formula & space group & system & measured & theory & remark & result \\
\hline
zinc-blende SiSn (110) & - & H-terminated 10.7 Å slab & - & PBE & - & slab thickness between the outermost non-H nuclei 8.513 Å; closest contact distance among atoms other than hydrogen 2.603 Å \\
YNaS$_2$ & R-3m & - & volume 22.49 Å³/atom (302 K, diffraction) & PET-OMAD-S (machine-learned potential) & - & cell volume per atom 22.1 Å^3/atom \\
antifluorite Be$_2$B (111) & - & 10.6 Å thick film & - & r2SCAN & - & work function Φ 4.54 eV \\
SnSi$_5$Ge$_6$ & Pm & - & - & PBE & - & cell volume per atom 23.2 Å^3/atom \\
Ga$_2$In$_3$AlAs$_6$ & P1 & - & - & PBEsol+D3(BJ) & doubtful: it includes the strain energy of another functional's geometry & formation energy -0.21 eV per atom \\
MoWO$_6$ & P4mm & molybdenum-site vanadium, substitution level 1/4 & - & PBE+U & doubtful & net spin magnetic moment per cell 0.030 Bohr magnetons; largest single-site spin moment (m$_{max}$) 0.002 Bohr magnetons \\
CdZn$_3$As$_8$ & C222 & neutral arsenic vacancy defect (next to 2 As, 1 Cd and 1 Zn), 24-atom supercell, elemental reference states & - & PBE+D3(BJ) & doubtful: it includes the strain energy of another functional's geometry & defect formation energy 1.49 eV \\
BN & Fmm2 & sheet, 1 layer thick & BN (hexagonal, trilayer, P63/mmc): band gap 6.2 eV (few layers, doped, 3 layers, 4.7 K, scanning tunnelling spectroscopy) & LDA & - & calculated energy band gap 4.55 eV \\
Al$_6$Te$_3$SeS$_2$ & - & sheet & - & HSEsol & doubtful & IP 5.61 eV \\
AcN & P6$_3$mc & actinium-site barium, substitution level 1/18 & - & r2SCAN & - & unit-cell edge length a 4.303 Å; lattice parameter c 6.208 Å; doped-site bond distance d$_{avg}$, averaged over the 4 nearest neighbours 2.730 Å; relative change in mean atomic volume -0.257 % \\
CoRu$_3$Y$_2$ & R-3m & neutral yttrium vacancy defect, 24-atom host supercell & - & PBEsol & - & N(E) within ~0.4 eV of E$_F$ 1.242 states/eV per atom; spin polarisation near the Fermi level -23.35 %; net spin magnetic moment per cell 4.699 Bohr magnetons; largest single-site spin moment (m$_{max}$) 1.086 Bohr magnetons \\
Ti$_3$Hf$_3$N$_4$O$_6$ & Amm2 & neutral oxygen vacancy defect (next to 4 Ti), 48-atom supercell, elemental reference states & - & r²SCAN+D3(BJ)-ATM & doubtful: it includes the strain energy of another functional's geometry & defect formation energy 5.42 eV \\
Al$_2$In$_6$N$_7$As & Cm & indium-site germanium (site 5 of 6), substitution level 1/12 & - & PET-OMat-S (machine-learned potential) & - & ΔE$_{sub}$ 0.35 eV \\
C49 TiSi$_2$ (001) & Cmcm & 7.1 Å thick film & - & PBEsol & - & surface energy 1.88 J/m² \\
Ru & Fm-3m & Co substituting for Ru, 1 in 27 & - & r2SCAN & - & N(E) within ~0.4 eV of E$_F$ 1.019 states/eV per atom \\
ZrSeTe & R3m & sheet, 1 layer thick & - & PW91 & doubtful & electron affinity χ 5.26 eV \\
Sn$_2$GeSe$_6$ & R-3 & sheet, 2 layers thick & - & PBE+D3(BJ) & - & cleaving energy 0.38 J/m² \\
Li$_8$SiGeO$_8$ & Amm2 & - & - & rigid-ion Morse (force field) & - & cell volume per atom 9.5 Å^3/atom \\
scheelite-type PbWO4 & I41/a & (001) surface, 12.3 Å film & - & HSE06@PBE & - & IP 8.24 eV \\
ZnHg3S4 & P-43m & - & - & PBE+D3 & - & formation energy -0.39 eV per atom \\
PdNiSi2 & P21/m & (001) surface, 5.8 Å film & - & PBE & - & work function Φ 4.64 eV \\
AlInAsP (11-20) & P3m1 & 6.2 Å thick film & - & r2SCAN & - & IP 5.71 eV \\
GeSn2N4 & P21/m & - & - & RPBE & doubtful: it includes the strain energy of another functional's geometry & formation energy 0.41 eV per atom \\
ZnRu$_2$Ge & P4/mmm & - & - & r²SCAN+rVV10 & - & N(E) within ~0.2 eV of E$_F$ 0.974 states/eV per atom; average v$_F$ 3.785 10⁵ m/s \\
ferroelectric NbLiO$_3$ & - & - & optical gap 3.8 eV (single crystal, onset of fundamental absorption, approximate) & PBE & - & calculated energy band gap 3.51 eV \\
ZnMgO$_2$ (11-20) & R-3m & 7.5 Å thick film & - & rigid-ion Morse (force field) & - & surface energy 1.98 J/m² \\
MnCoS2 & R-3m & - & - & LDA & doubtful: it includes the strain energy of another functional's geometry & formation energy -0.25 eV per atom \\
WC-type NbN & P-6m2 & (11-20) surface, 10.3 Å film & - & PBEsol & - & mean nearest-neighbor separation 2.152 Å; film thickness (nucleus to nucleus) 8.614 Å; shortest interatomic distance 2.045 Å \\
Al$_3$CuAg & P3m1 & silver-site lithium, substitution level 1/6 & - & PBEsol & - & N(E) within ~0.4 eV of E$_F$ 0.304 states/eV per atom \\
TaAsP & C2/m & - & - & MACE-MPA-0 (machine-learned potential) & - & cell volume per atom 16.9 Å^3/atom \\
tetradymite-type Bi$_2$Se$_2$Te & - & sheet, 3 layers thick & - & RPBE+D3 & - & IP 5.49 eV \\
fcc La (001) & Fm-3m & 15.4 Å thick film & - & LDA & - & N(E) within ~0.2 eV of E$_F$ 1.684 states/eV per atom \\